Computed values

scheelite-type CaMoO4 (I41/a), Lu substituting for Mo, 25% Lu; HSE06; calculated largest energy gap near the Fermi level: 2.080 eV; calculated HOMO-LUMO energy gap ΔEHL: 0.615 eV; M_tot per cell: 3 μB; largest atomic spin magnetic moment: 0.806 μB; vs measured: undoped CaMoO4 (I41/a): band gap = 4.76 eV (single crystal, optical absorption edge)
ScInGa2O6 (Cm), S incorporated on the O sublattice (S_O) (next to 3 Ga), 1 in every 18 substituted; HSE06; calculated largest energy gap near the Fermi level: 3.356 eV; calculated HOMO-LUMO energy gap ΔEHL: 3.356 eV
H2MnP2O7 (C2/c), Cr incorporated on the Mn sublattice (Cr_Mn), 1 in every 4 substituted; HISS; calculated largest energy gap near the Fermi level: 5.876 eV; calculated HOMO-LUMO energy gap ΔEHL: 5.876 eV; M_tot per cell: 19 μB; largest atomic spin magnetic moment: 4.429 μB
ZnN2F2 (C2/m); MS-B86bl; calculated largest energy gap near the Fermi level: 5.090 eV; calculated HOMO-LUMO energy gap ΔEHL: 5.090 eV